{"compound": "Zn4Si2O7(OH)2·H2O", "space_group": "Imm2", "method": "BLYP", "rigidity modulus μ of the isotropic aggregate [GPa]": 25.4, "E (polycrystalline average) [GPa]": 68.5, "ν (polycrystalline)": 0.348, "stiffness matrix element C11 [GPa]": 104, "stiffness matrix element C12 [GPa]": 73.2, "stiffness matrix element C13 [GPa]": 45.9, "measured": "shear modulus = 26.5 GPa (hemimorphite, single crystal, 298 K, Hashin-Shtrikman average from single-crystal moduli, Brillouin spectroscopy), Poisson's ratio = 0.345 (single crystal, Brillouin scattering)"}
{"compound": "CaF2", "space_group": "Fm-3m", "method": "HSEsol", "formation energy from the elements [eV atom⁻¹]": -4.13, "measured": "formation enthalpy = -1219.6 kJ/mol (fluorite, 298 K)"}
{"compound": "ytterbium phosphide (YbP)", "space_group": "Fm-3m, cubic", "method": "RPBE", "net magnetization [Bohr magnetons per atom]": 0.00}
{"compound": "wurtzite ZnO", "space_group": "P63mc, hexagonal", "method": "DFT-r2SCAN", "V/N [Å³ per atom]": 11.8, "measured": "volume = 11.90 Å³/atom (298 K, diffraction)"}
{"compound": "Li3NiCoMnO6", "space_group": "C2", "method": "RPBE", "formation energy from the elements [eV atom⁻¹]": -1.45}
{"compound": "rhombohedral Bi2Se3", "space_group": "R-3m", "method": "r2SCAN+D4", "rigidity modulus μ of the isotropic aggregate [GPa]": 18.8, "E (polycrystalline average) [GPa]": 46.8, "ν (polycrystalline)": 0.243, "stiffness matrix element C11 [GPa]": 82.9, "stiffness matrix element C12 [GPa]": 23.3, "stiffness matrix element C13 [GPa]": 16.3, "measured": "Bi2Se3 (R-3m): Young's modulus = 58.6 GPa (thin film on sapphire, approximate value)"}
{"compound": "Heusler alloy TiRu2Ge", "method": "optB88-vdW", "formation energy from the elements [eV atom⁻¹]": -0.67}
{"compound": "cerium nickel carbide (CeNiC2)", "space_group": "Amm2, orthorhombic", "method": "revTPSS", "formation energy from the elements [eV atom⁻¹]": -0.26}
{"compound": "gupeiite (Fe3Si)", "method": "DFT-PBEsol", "net magnetization [Bohr magnetons per atom]": 1.18, "measured": "saturation moment per atom = 1.2 μB (DO3, extrapolated to 0 K)"}
{"compound": "aeschynite-type Ta2CaO6", "method": "DFT-r2SCAN", "static k value": 40.1, "measured": "Ta2CaO6 (phase not stated): static permittivity = 21.2 (ceramic, microwave frequency)"}
{"compound": "orthorhombic perovskite GaNdO3", "method": "SCAN", "remark": "without LO-TO splitting", "highest optical phonon frequency at Γ [1/cm]": 694}
{"compound": "CdCl2-type CoCl2", "space_group": "R-3m, rhombohedral", "method": "r2SCANh", "lattice constant a [Å]": 3.560, "lattice parameter c [Å]": 17.953, "measured": "a = 3.544 Å (CdCl2 type)"}
{"compound": "zinc indium sulfide (Zn2In2S5)", "space_group": "R3m, rhombohedral", "method": "vdW-DF-cx", "formation energy from the elements [eV atom⁻¹]": -0.63}
{"compound": "chalcopyrite GaCuTe2", "method": "rev-vdW-DF2", "rigidity modulus μ of the isotropic aggregate [GPa]": 24.0, "E (polycrystalline average) [GPa]": 62.1, "ν (polycrystalline)": 0.293, "stiffness matrix element C11 [GPa]": 70.8, "stiffness matrix element C12 [GPa]": 40.3, "stiffness matrix element C13 [GPa]": 39.7, "measured": "Young's modulus = 60.4 GPa (chalcopyrite, ultrasound)"}
{"compound": "Cr2K3P3S12", "space_group": "P21/c, monoclinic", "method": "B3LYP", "remark": "it relaxed far from the starting structure", "lattice constant a [Å]": 10.236, "lattice parameter b [Å]": 13.065, "lattice parameter c [Å]": 19.833, "β angle [°]": 113.21}
{"compound": "α-WC", "method": "revPBE+D3", "rigidity modulus μ of the isotropic aggregate [GPa]": 302, "E (polycrystalline average) [GPa]": 726, "ν (polycrystalline)": 0.203, "stiffness matrix element C11 [GPa]": 744, "stiffness matrix element C12 [GPa]": 245, "stiffness matrix element C13 [GPa]": 178, "measured": "shear modulus = 270 GPa (298 K), Young's modulus = 690 GPa (297 K, approximate), Poisson's ratio = 0.22 (hexagonal), C11 = 720 GPa (single crystal, ultrasonic pulse-echo), C12 = 254 GPa (single crystal, ultrasonic pulse-echo), C13 = 267 GPa (single crystal)"}